{"compound": "Cu2Te", "space_group": "Cmcm", "method": "SevenNet-l3i5 (machine-learned potential)", "volume [Å³/atom]": 21.3}
{"compound": "rhombohedral BaTiO3", "space_group": "R3m", "system": "-1.6% biaxial strain in the (10-10) plane", "method": "CHGNet 0.3.0+D3(BJ) (machine-learned potential)", "volume [Å³/atom]": 13.0, "measured": "unstrained BaTiO3 (R3m): volume = 12.84 Å³/atom (diffraction)"}
{"compound": "rock salt magnesium sulphide", "space_group": "Fm-3m, cubic", "method": "PBE+D3(BJ)", "volume [Å³/atom]": 17.6, "measured": "volume = 17.61 Å³/atom (diffraction)"}
{"compound": "VFeCoGe", "space_group": "F-43m, cubic", "method": "GGA-PBE", "volume [Å³/atom]": 11.8}
{"compound": "GaIn2BN4", "space_group": "Cm, monoclinic", "method": "PET-OMAD-S (machine-learned potential)", "volume [Å³/atom]": 11.9}
{"compound": "Be4TeO7", "space_group": "F-43m, cubic", "method": "MACE-MPA-0 (machine-learned potential)", "volume [Å³/atom]": 9.4, "measured": "volume = 9.06 Å³/atom (diffraction)"}
{"compound": "24R-SiC", "space_group": "R3m", "method": "LDA", "volume [Å³/atom]": 10.2, "measured": "volume = 10.37 Å³/atom (24-layer polytype, diffraction)"}
{"compound": "Ti5Al2C3", "space_group": "R-3m", "system": "+0.5% biaxial strain in the (10-10) plane", "method": "GGA-PBEsol", "volume [Å³/atom]": 13.0}
{"compound": "TaW", "space_group": "P2/m", "method": "EAM (force field)", "volume [Å³/atom]": 16.8}
{"compound": "CaCl2", "space_group": "Fm-3m", "method": "PET-OMAD-S (machine-learned potential)", "volume [Å³/atom]": 24.2, "measured": "CaCl2 (Pnnm): volume = 28.09 Å³/atom (diffraction)"}
{"compound": "Ba4Al2TaNbO12", "space_group": "I4/mmm, tetragonal", "method": "MACE-MPA-0 (machine-learned potential)", "volume [Å³/atom]": 13.4}
{"compound": "CuAu-ordered copper indium disulfide", "system": "uniaxial strain ∥ [100]: +1%", "method": "r²SCAN", "volume [Å³/atom]": 21.3, "measured": "unstrained CuInS2 (I-42d): volume = 21.04 Å³/atom (diffraction)"}